First-principles data

With PET-OMat-S (machine-learned potential), we obtain for V2SiN (P4/mmm) (remark: not the ground state) a cell volume per atom of 11.8 Å3/atom. With PBEsol, we obtain for Al2GaNP2 (P3m1) a cell volume per atom of 17.2 Å3/atom. Calculations on W2RhCo5 intermetallic (Amm2) (+3% (100) biaxial strain) with PET-OMat-S (machine-learned potential) yield a cell volume per atom of 12.6 Å3/atom. Experimentally, TaN (P-6m2) has a volume of 10.78 Å³/atom (diffraction). With r2SCAN, we obtain for theta-TaN (P-6m2) a cell volume per atom of 10.8 Å3/atom. Calculations on cobalt iodide (CoI2) (R-3m) (at 3 GPa) with rev-vdW-DF2 yield a cell volume per atom of 24.6 Å3/atom. With r2SCAN, we obtain for calcium indium oxide (Ca2In2O5) (Ima2) a cell volume per atom of 14.2 Å3/atom. Measurements on unstrained GaP (F-43m) find a volume of 20.24 Å³/atom (diffraction). Calculations on wurtzite GaP (-2.4% [0001] uniaxial strain) with GFN1-xTB (tight binding) yield a cell volume per atom of 22.2 Å3/atom. With rev-vdW-DF2, we obtain for SrIn2SbP (P63mc) (+1% [0001] uniaxial strain) a cell volume per atom of 31.1 Å3/atom. As measured, Co (Fm-3m) has a volume of 11.13 Å³/atom (diffraction). Calculations on Co (I-43m) with PBE yield a cell volume per atom of 11.1 Å3/atom. Calculations on indium aluminum antimonide (In2AlSb3) (P3m1) with PBEsol yield a cell volume per atom of 32.7 Å3/atom. Calculations on SnMoSSe3 (P3m1) with PBE+D3(BJ) yield a cell volume per atom of 21.4 Å3/atom. With MACE-MPA-0 (machine-learned potential), we obtain for hafnium tantalum carbide (HfTaC2) (Cm) (-2% (001) biaxial strain) a cell volume per atom of 11.4 Å3/atom. Experiment gives NbSe2 (P-6m2) a volume of 22.24 Å³/atom (diffraction). With MACE-MPA-0 (machine-learned potential), we obtain for NbSe2 (I41/a) (remark: doubtful) a cell volume per atom of 23.8 Å3/atom. Calculations on ZrMnSn2 (Pmm2) (no spin) with PBEsol yield a cell volume per atom of 19.1 Å3/atom. Calculations on lithium indium oxide (LiInO2) (Cmmm) with PBEsol+D3(BJ) yield a cell volume per atom of 12.9 Å3/atom. Calculations on TiVC2 (P4/mmm) with SevenNet-l3i5 (machine-learned potential) yield a cell volume per atom of 9.6 Å3/atom.